With PBEsol, we obtain for Cu2GaAlS4 [I-4] a volume of 18.2 Å³/atom.
With HSE06, we obtain for monoclinic Sr$_{2}$Ti$_{2}$SnO$_{8}$ [No. 12] a volume of 13.9 Å³/atom.
With SCAN, we obtain for orthorhombic BiSbO$_{4}$ [No. 65] a volume of 14.2 Å³/atom. In the lab, BiSbO4 (C2/c) shows a volume of 12.86 Å³/atom (293 K, diffraction).
Calculations on GaBAs2 [R3m] with vdW-DF3-opt2 yield a volume of 18.4 Å³/atom.